Formula  Space group  Functional  Volume per atom [Å3/atom]  measured
CsLa$_{2}$ThSb$_{2}$Te$_{2}$  R$\bar{3}$m  r²SCAN+rVV10  38  -
Na5Mg4Au5Sc2Sn4O20  P-1  r2SCAN  12  -
ZnO  I$\bar{4}$3d  HSE06  11  ZnO (P63mc): volume 11.90 Å³/atom (293 K, diffraction)
Ni$_{2}$Co$_{3}$O$_{8}$  C2/m  r2SCAN  9  -
TaW$_{4}$  I4/mmm  r2SCAN  16  -
BaSc$_{22}$C$_{17}$  P$\bar{1}$  r2SCAN  16  -
Ba$_{3}$IF$_{5}$  P4/nmm  r2SCAN  23  -
Ba2SrCaCl8  I4/mmm  r2SCAN  30  -
CaY5Be4P8ON21  Cm  r2SCAN  11  -
weberite Sr$_{2}$Sb$_{2}$O$_{7}$  -  r2SCAN  14  -
Tb$_{3}$Pd$_{3}$Ga$_{8}$  Immm  r2SCAN  18  -
YbRhGaGe  Pnma  r2SCAN  18  -